GGA-PBE gives Nb4AsP3 (#8) (remark: doubtful: it includes the strain energy of another functional's geometry) a ΔE vs. C2 order of -6.287 meV/atom.
PET-OMAD-S (machine-learned potential) predicts that Ba2InTaO6 (#123) has a bulk modulus of 145 GPa.
DFT-LDA gives ZnGaAlO4 (#74) (remark: doubtful: it includes the strain energy of another functional's geometry) a ΔHf of -2.50 eV atom⁻¹.
optB86b-vdW predicts that HfZr3O8 (#47) has a conduction-band effective mass of 0.85 m0.
PW91 predicts that Hf2CoNi3Si4 (C222) (remark: doubtful: it includes the strain energy of another functional's geometry) has a ΔHf of -0.73 eV atom⁻¹.
DFT-LDA predicts that InScZnO4 (#160) (cell parameters taken from InGaZnO4) has a conduction-band effective mass of 0.28 m0.
r²SCAN gives SrInSi2 (P4/mmm) (at 0.5 GPa) (remark: doubtful) a mean magnitude of the group velocity on the Fermi surface of 7.869 10⁵ m/s.
PET-OMat-S (machine-learned potential) predicts that Sn5S2Se2Te (Imm2) (+0.75% biaxial strain in the (010) plane) has an average volume per atom of 28.4 Å³/atom.
r²SCAN predicts that CsCl-type RhAl (under 7.5 GPa pressure) has a density of states within about 0.2 eV of the Fermi energy of 0.218 states/eV per atom, a mean magnitude of the group velocity on the Fermi surface of 6.422 10⁵ m/s, a Drude ħω_p (rms average over x, y and z) of 5.038 eV and a ρ × λ (directional average) of 17.35 10⁻¹⁶ Ω m².
PBEsol+D3(BJ) predicts that In4PSb2As (#6) has a ΔHf of -0.05 eV atom⁻¹.
AM05 predicts that TaNbRu2Co2 (Imm2) (remark: doubtful: it includes the strain energy of another functional's geometry) has a ΔHf of -0.14 eV atom⁻¹.
GGA-PBE predicts that HfZrTiGeO8 (#82) ((001) in-plane biaxial strain of +3%) has a theoretical E_gap of 2.95 eV.
MACE-MPA-0 (machine-learned potential) gives PbAl2SnO6 (#123) an average volume per atom of 11.0 Å³/atom.
GGA-PBE gives LuOCl (#129) (remark: doubtful) a cell parameter along the c axis of 8.280 Å.
EAM (force field) gives dhcp Al (#194) an average volume per atom of 16.6 Å³/atom. In the lab, Al (Fm-3m) shows a volume of 16.60 Å³/atom (diffraction).
Tersoff (force field) gives GeSi5 (#156) (+2% axial strain in the [0001] direction) an average volume per atom of 20.7 Å³/atom.